Computed values

When GaP (P6₃mc, no. 186) (at the lattice parameters of GaAs) is calculated with DFT (PBE) (remark: doubtful), the ⟨ε∞⟩ is 12.69 and the long-wavelength index of refraction (isotropic average) is 3.562. When unstrained GaP (F-43m) is measured, the electronic permittivity is 9.2 (single crystal). When unstrained GaP (zincblende, F-43m) is measured, the refractive index is 3.36 (300 K).
We ran DFT (PBE) on CuPt-ordered GaAlAs2 (R3m) (remark: doubtful) and found that its ⟨ε∞⟩ is 12.37.
When cubic BaF₂ (Fm3̄m, no. 225) (under uniaxial strain of +0.8% in the [111] direction) is calculated with DFT-LDA, the ⟨ε∞⟩ is 2.370. Experimentally, unstrained BaF2 (Fm-3m) has an electronic permittivity of 2.1.
We ran DFT (PBEsol) on HfGeO₄ (P4̄m2, no. 115) (at the lattice parameters of HfTiO₄) (remark: doubtful) and found that its ⟨ε∞⟩ is 6.237 and its long-wavelength index of refraction (isotropic average) is 2.498.
When Cd₂SSe (R3m, no. 160) is calculated with DFT (PBEsol) (remark: doubtful: two programs disagree under PBEsol), the ⟨ε∞⟩ is 7.133 and the long-wavelength index of refraction (isotropic average) is 2.671. Experiment gives Cd2SSe (alloy, P63mc) a refractive index of 2.35 (film, transmission).
We ran DFT (PBEsol) on layered hexagonal AlN (P63/mmc) and found that its ⟨ε∞⟩ is 4.695. In experiments on AlN (P63mc), the electronic permittivity is 4.6.
We ran DFT (PBEsol) on rhombohedral BaTiO₃ (P = 15 GPa) and found that its ⟨ε∞⟩ is 6.629, its long-wavelength index of refraction (isotropic average) is 2.575 and its linear birefringence (e-ray index minus o-ray index) is -0.008. As measured, BaTiO3 (P4mm) at ambient pressure has an electronic permittivity of 5.76 (approximate, square of visible refractive index 2.4), a refractive index of 2.365 (at 546 nm) and a size of the birefringence of 0.064 (single crystal, at 600 nm).
We ran DFT (PBE) on anti-Ruddlesden-Popper Ba₄Sb₂O (remark: doubtful) and found that its ⟨ε∞⟩ is 10.42 and its long-wavelength index of refraction (isotropic average) is 3.228.
When Mg4TiSiO8 (F-43m) is calculated with DFT (PBE), the ⟨ε∞⟩ is 3.449, the long-wavelength index of refraction (isotropic average) is 1.857 and the linear birefringence (e-ray index minus o-ray index) is 0.000.
We ran DFT (PBEsol) on BaSe3 (P-421m) (+3% uniaxial strain along [100]) (remark: doubtful) and found that its ⟨ε∞⟩ is 9.464 and its long-wavelength index of refraction (isotropic average) is 3.076.
We ran DFT (PBEsol) on CdZnS₂ (P6₃mc, no. 186) (biaxial ε∥ = +2%, (101̄0) plane) (remark: doubtful) and found that its ⟨ε∞⟩ is 6.318 and its long-wavelength index of refraction (isotropic average) is 2.514.
We ran PBE+D3(BJ) on BiSbSTe₂ (R3m, no. 160) (biaxial ε∥ = -2%, (0001) plane) (remark: doubtful) and found that its ⟨ε∞⟩ is 32.10 and its long-wavelength index of refraction (isotropic average) is 5.665.
When Li₂TaNbO₆ (R3, no. 146) is calculated with DFT-LDA, the ⟨ε∞⟩ is 5.361, the long-wavelength index of refraction (isotropic average) is 2.316 and the linear birefringence (e-ray index minus o-ray index) is 0.005.
When Sc4InAlN6 (C2/m) (-2% uniaxial strain along [001]) is calculated with DFT (PBE) (remark: doubtful), the ⟨ε∞⟩ is 9.270 and the long-wavelength index of refraction (isotropic average) is 3.045.
When Y2ScInN4 (Cm) (+2% biaxial strain in the (001) plane, other dimensions held) is calculated with DFT (PBEsol) (remark: doubtful), the ⟨ε∞⟩ is 9.675 and the long-wavelength index of refraction (isotropic average) is 3.110.
We ran AM05 on rock-salt NaH and found that its ⟨ε∞⟩ is 3.216, its long-wavelength index of refraction (isotropic average) is 1.793 and its linear birefringence (e-ray index minus o-ray index) is 0.000. When it is measured, the refractive index is 1.47 (at 589 nm, 298 K).